Computed values

crystal, symmetry, functional, V/N [Å³ per atom], measured
KAgFeSe2, "I-4m2, no. 119", r2SCAN meta-GGA, 24.6, -
Co2S3, "R3, no. 146", r2SCAN meta-GGA, 16.3, -
WOCl2, "C2/c, no. 15", r2SCAN+U, 24.4, -
CrO(OH), P212121, r2SCAN+U+rVV10, 7.7, CrO(OH) (Pmn21): volume 7.70 Å³/atom (diffraction)
In3GaP4, "P-43m, no. 215", HSE06 hybrid DFT, 24.3, -
Ac3NS3, "P63/m, no. 176", r2SCAN meta-GGA, 31.4, -
ZrIBr2, "Pmmn, no. 59", r2SCAN+rVV10, 33.7, -
KTaN2, "P63/mmc, no. 194", r2SCAN+rVV10, 13.5, -